strontium aluminum hydride (SrAl₂H₂) (P-3m1) was studied in r²SCAN, where its mean atomic volume equals 16.8 Å^3/atom. In experiments on SrAl2H2 (P-3m1), the volume is 16.75 Å³/atom (diffraction).